Simulation summary

Within hybrid DFT (HSE06), Pb$_{3}$O$_{4}$ [#55] (at 6 GPa) is found to have a calculated band gap of 1.8 eV. In the lab, Pb3O4 (P42/mbc) at ambient pressure shows a band gap of 2.1 eV (powder, optical).

Within DFT (PBEsol), Tl$_{2}$CaMn$_{2}$Te$_{4}$ [#12] is found to have an electron effective mass of 1.19 electron masses.

Within r²SCAN+rVV10, Ag$_{2}$SnSbSe$_{4}$ [#10] (remark: doubtful: it includes the strain energy of another functional's geometry) is found to have a formation energy of -0.3 eV per atom.

VCr$_{7}$ [#123] was studied in DFT (r2SCAN), where its density equals 7.481 g/cm³, its mean distance to the nearest neighbour equals 2.460 Å, its lattice constant a equals 4.022 Å, its lattice constant c equals 5.693 Å and its mean distance from the Cr site to its 8 nearest neighbours equals 2.463 Å.

Within GFN1-xTB (tight binding), Ga2Al3P5 [Cm] (-1.5% uniaxial strain along [100]) is found to have a volume of 22 Å³ per atom.

Within rVV10, C$_{3}$H$_{6}$N$_{8}$ [#2] (at 1.5 GPa) (remark: doubtful) is found to have a hole mass (harmonic mean over directions) of 2.791 m_e.

Ba2CN2Cl2 [C2/m] (on the lattice of Eu2CN2Cl2) was studied in DD-r²SCANH, where its calculated smallest direct gap equals 6.301 eV.

TiSiC$_{2}$ [#186] was studied in DFT (r2SCAN), where its electron effective mass equals 0.69 electron masses.